Computed values

compound & space group & system & functional & remark & result & experiment \\
\hline
copper indium disulfide & - & film, in (010) orientation,, about 8 Å thick (on the ordered crystal's own axes), with O for the outermost S & HISS & - & calculated minimum vertical band gap 1.947 eV & - \\
Ni$_3$Fe$_2$Ca & P6/mmm, No. 191 & $\mathrm{Ca_{i}}^{0}$ defect, 36-atom cell & r2SCAN+rVV10 & - & near-Fermi-level density of states (DOS, window half-width ≈ 0.4 eV) 0.505 states/eV per atom; spin polarisation of the electronic states near the Fermi level -45.39 %; net magnetic moment of the simulation cell (spin only) 43.77 Bohr magnetons; maximum site-projected spin moment 3.029 Bohr magnetons & - \\
Ga$_5$Zn$_2$Ba & Immm, No. 71 & - & DFT-r2SCAN & - & near-Fermi-level density of states (DOS, window half-width ≈ 0.4 eV) 0.252 states/eV per atom & - \\
Ir8Rh & - & (100) film, about 8 Å thick ({110} on the underlying cubic axes), with Co for the outermost Ir & DFT-r2SCAN & - & near-Fermi-level density of states (DOS, window half-width ≈ 0.2 eV) 0.947 states/eV per atom; spin polarisation of the electronic states near the Fermi level -10.38 %; maximum site-projected spin moment 2.164 Bohr magnetons & - \\
perite BiPbO$_2$Cl & - & (110) face, 10.2 Å film & DFT-HSE06 & - & calculated band gap 3.3 eV & BiPbO2Cl (Cmcm): optical gap = 2.45 eV (at an unstated temperature, by diffuse reflectance, on a powder) \\
delafossite copper aluminum dioxide & R-3m, No. 166 & $\mathrm{H_{O}}$ defect, 1 in 14 & DFT-PBEsol & - & net magnetic moment of the simulation cell (spin only) 0.926 Bohr magnetons; maximum site-projected spin moment 0.133 Bohr magnetons & - \\
Ca$_2$RbCl$_5$ & Immm, No. 71 & $\mathrm{O_{i}}^{0}$ defect, 32-atom cell & DFT-HSE06 & - & calculated largest energy gap near the Fermi level 5.896 eV; calculated energy separation between the highest filled and lowest empty states 5.896 eV & - \\
CsLi3Ta2Nb2S12 & C2/m & - & TM & doubtful: it includes the strain energy of another functional's geometry & energy relative to the composition-weighted average of CsLi$_3$Ta$_4$S$_{12}$ and CsLi$_3$Nb$_4$S$_{12}$ in their Im-3 forms -0.274 meV atom⁻¹ & - \\